Computed values

(100) RhPSe surface (P213) / r2SCAN / ionization potential: 5.2 eV
KSbTe2 (R-3m), (10-14) surface / r²SCAN+rVV10 / ionization potential: 4.5 eV
(10-14) CuBa2O2Cl surface (R-3m) / r2SCAN / ionization potential: 3.5 eV
orpiment (As2S3), (010)-oriented surface / r²SCAN+D4 / ionization potential: 6.0 eV
CaGeO3 (P-1), (001) surface / r2SCAN / ionization potential: 6.5 eV
KV3O8 (P21/m), (001) surface / r²SCAN+rVV10 / ionization potential: 6.5 eV
(101) NbCa7Si2N9 surface (P21/m) / r2SCAN / ionization potential: 3.4 eV
(001) HgAg2SiTe4 surface (I-42m) / r²SCAN+rVV10 / ionization potential: 4.9 eV
(001) WO3 surface (P4/nmm) / r2SCAN / ionization potential: 7.9 eV
SrCa2Ti2O7 (I4/mmm), (110) surface / r2SCAN / ionization potential: 6.1 eV
(10-11) Cd2CaSb2 surface (P-3m1) / r²SCAN+rVV10 / ionization potential: 4.1 eV
(100) SiCH4Br surface (Pbca) / r2SCAN / ionization potential: 7.0 eV
(0001) KAlS2O8 surface (P-3m1) / r2SCAN / ionization potential: 6.0 eV
(010) ZnCd2O3 surface (Cmc21) / r2SCAN / ionization potential: 5.7 eV
(010) monoclinic ZnSiO3 pyroxene surface / r2SCAN / ionization potential: 7.4 eV
BaAu2As4 (Fddd), (001) surface / r2SCAN / ionization potential: 2.8 eV
(100) AgK2P surface (Cmcm) / r2SCAN / ionization potential: 1.9 eV
(10-10) wurtzite BP surface / r2SCAN / ionization potential: 5.0 eV
K2AgVSe4 (Fddd), (001) surface / r²SCAN+rVV10 / ionization potential: 4.7 eV
(11-20) AlGaAsP surface (R3m) / r²SCAN+rVV10 / ionization potential: 5.6 eV
Pr3Si2S8Br (C2/c), (20-1) surface / r2SCAN (remark: 4f levels left out) / ionization potential: 6.7 eV
KYCu2O4 (P4/mmm), (001) surface / r2SCAN / ionization potential: 1.2 eV
(001) Ba3Si2As4 surface (C2/c) / r2SCAN / ionization potential: 3.9 eV
La3Ga5O12 (Ia-3d), (110) surface / r2SCAN / ionization potential: 6.2 eV
Dy3S2Cl5 (Pnma), (010) surface / r²SCAN+rVV10 (remark: 4f levels left out) / ionization potential: 7.4 eV
(100) antiferrodistortive TiSrO3 surface / r2SCAN / ionization potential: 6.5 eV [expt.: TiSrO3 (cubic perovskite, Pm-3m): ionisation energy 7.5 eV ((001) face, photoelectron spectroscopy)]
(010) CdMg2S3 surface (Fdd2) / r2SCAN / ionization potential: 6.6 eV
(0001) trigonal Ge2Sb2Te5 surface / r²SCAN+D4 / ionization potential: 5.1 eV
(010) triclinic V2NiO6 surface / r²SCAN+U / ionization potential: 7.8 eV
(001) Zn2Si2SbAs3 surface (C2) / r²SCAN+rVV10 / ionization potential: 4.8 eV
(0001) V2YK3O8 surface (P-3m1) / r2SCAN / ionization potential: 6.4 eV
(001) Be3K4O5 surface (C2/c) / r2SCAN / ionization potential: 3.1 eV